Calculated properties

- Pb2TiRuO6 (Pmm2), (001) plane strained biaxially by +0.8%: GGA-PBE mean atomic volume 12.8 Å³/atom
- SrCaZr2O6 (P4/mmm): GGA-PBE mean atomic volume 14.3 Å³/atom
- Pb2SSe (P4mm): rev-vdW-DF2 mean atomic volume 28.0 Å³/atom
- WMo2Si6 (C222): GGA-PBEsol mean atomic volume 13.3 Å³/atom
- Si2SnGe (P31m), (0001) plane strained biaxially by -1%: SevenNet-0 (machine-learned potential) mean atomic volume 24.4 Å³/atom
- NaBaCeNbO6 (F-43m): GGA-PBEsol mean atomic volume 14.8 Å³/atom
- PbTe (lead telluride) (P6_3/mmc), (0001) plane strained biaxially by -1.5%: GFN1-xTB (tight binding) mean atomic volume 29.8 Å³/atom; vs experiment: unstrained PbTe (Fm-3m): volume = 29.18 Å³/atom (diffraction)
- In4As3Sb (P3m1): PET-OMat-S (machine-learned potential) mean atomic volume 31.4 Å³/atom
- PbAs2S2Te2 (R3m): LDA mean atomic volume 24.0 Å³/atom
- Cd5S2Se2Te (I-4m2): GGA-PBE mean atomic volume 29.4 Å³/atom
- IrAl3 (Pmm2): MACE-MPA-0 (machine-learned potential) mean atomic volume 14.3 Å³/atom
- SnGeBi4Te8 (C2/m): GFN1-xTB (tight binding) (remark: doubtful: it relaxed to a cell whose proportions differ from the given one's by over 8%) mean atomic volume 27.8 Å³/atom